Simulation summary

W2Si (Fddd), (133) surface by DFT (r2SCAN) -> work function 4.4 eV
NiFe8(110) surface (I4/mmm) by DFT (r2SCAN) (remark: on the Fe side of (110), next to Fe) -> Ea(H2O* dissociation, r2SCAN) 0.45 eV, r2SCAN energy of H2O fragments coadsorbed on neighboring sites -2.07 eV, DFT-r2SCAN transition-state energy for bond cleavage in H2O -0.044 eV
BiInO4 (Cmmm), interstitial Li by DFT (r2SCAN) -> single-atom lithium binding energy in the host 3.41 eV, insertion voltage V_ins (one Li atom added) 3.41 V, ΔV_rel(Li_i) 9.6 Å3, change in the cell's net magnetic moment due to a single lithium interstitial 0.00 μ_B
CuSbTe(100) surface (C2/m) by the study of adsorption in HSE06+D4 (starting from r²SCAN+rVV10's structures) -> H* adsorption energy ΔE_ads (hybrid DFT, HSE06+D4) 0.63 eV, Cl* adsorption energy ΔE_ads (hybrid DFT, HSE06+D4) -0.27 eV, HSE06-D4 adsorption energy of H relative to that of Cl 0.91 eV
IrNiCaSi2 (I-4m2) by DFT (r2SCAN) -> volume 16 Å³/atom
V7ScSr32N32 (P1) by DFT (r2SCAN) -> maximum magnetic moment on an individual atom 0.03 μ_B, saturation magnetic polarisation Js 0.02 T
ScHfSb (I4/mmm) by DFT (r2SCAN) -> magnetic moment 0.0 μB/atom
AlYTeO6(11-24) surface (P-31c) by DFT (r2SCAN) -> γ_surf 1.4 J m⁻²
antifluorite dimagnesium carbide, V_C by a hydrogen-like model (on r²SCAN's band mass) (remark: a hydrogen-like estimate) -> depth of the deepest anion vacancy level from the nearest band edge (DD-RSH-CAM) 0.07 eV, DD-RSH-CAM donor transition level below the conduction band minimum 0.02 eV
KGd(CO3)2 (P3m1), (11-20) surface by DFT (r2SCAN) (remark: perhaps lowered by a distortion) -> γ_surf 0.7 J m⁻²
CoAc3O6 (Cmc2_1) by DFT (r2SCAN) -> incompressibility 104 GPa
Ru7B3 (P6_3mc) by DFT (PBEsol) -> volume 11 Å³/atom [measured: volume = 11.37 Å³/atom (diffraction)]
InAl2N3 (Cmc21) by r²SCAN+rVV10 -> G 103 GPa, Young's modulus 261 GPa
LiGe3SbTe5 (R3m) by hybrid DFT (HSE06) -> theoretical direct gap Eg^dir 1.08 eV, theoretical band-gap energy (incl. SOC) 0.65 eV
Zn7AuGe8As12P4 (P1) by DFT (r2SCAN) -> G 37 GPa, Young's modulus 96 GPa
GaCd2AgTe2S2 (Fmm2) by hybrid DFT (HSE06) -> theoretical direct gap Eg^dir 1.50 eV, theoretical band-gap energy (incl. SOC) 1.31 eV
Bi2Ca2Sr2O (I4/mmm) by r²SCAN+rVV10 -> incompressibility 47 GPa
Al7Pt4Ca3 (I4/mmm) by DFT (r2SCAN) -> ρ 6.77 g/cm3, ΔE vs. competing phases 218 meV atom⁻¹, energy of cohesion 4.62 eV atom⁻¹, DOS at EF 0.53 per eV per atom
ilmenite-type zinc metatitanate by r²SCAN, averaged at 300 K, over all directions -> average effective mass of holes 1.78 m_e
Nb2CAs MAX phase by DFT (r2SCAN) -> incompressibility 216 GPa [measured: bulk modulus = 224 GPa (295 K, synchrotron X-ray diffraction in a diamond anvil cell to 41 GPa)]
Zn2GaO2N (Cmc21) by DFT (r2SCAN) -> ρ 5.81 g/cm3, ΔE vs. competing phases 18 meV atom⁻¹, energy of cohesion 3.98 eV atom⁻¹
ZnHgMg2S4(001) surface (I-42m) by r²SCAN+rVV10 -> γ_surf 0.8 J m⁻²
chalcopyrite silver gallium selenide by r²SCANh -> theoretical direct gap Eg^dir 1.46 eV, ρ 5.62 g/cm3, ΔE vs. competing phases -55 meV atom⁻¹ [measured: band gap = 1.83 eV, density = 5.7 g/cm³ (chalcopyrite, 298 K)]
GaBe2CuS4(102) surface (I-4) by r²SCAN+rVV10 -> ionisation energy I at the semilocal level 5.84 eV, semilocal EA 3.35 eV